Calculated properties

Measurements on Ba2S4Zr (I4/mmm) find a = 4.854, c = 15.911 Å (single crystal, 100 K, single-crystal X-ray diffraction). When K2NiF4-type Ba2S4Zr is calculated with r2SCAN-L, the cell parameter a is 4.971 Å and the unit-cell edge length c is 15.764 Å.
Experimentally, Al3B4O12Y (R32) has a = 9.293, c = 7.245 Å (single crystal). When YAB (Al3B4O12Y) is calculated with LAK, the cell parameter a is 9.307 Å and the unit-cell edge length c is 7.281 Å.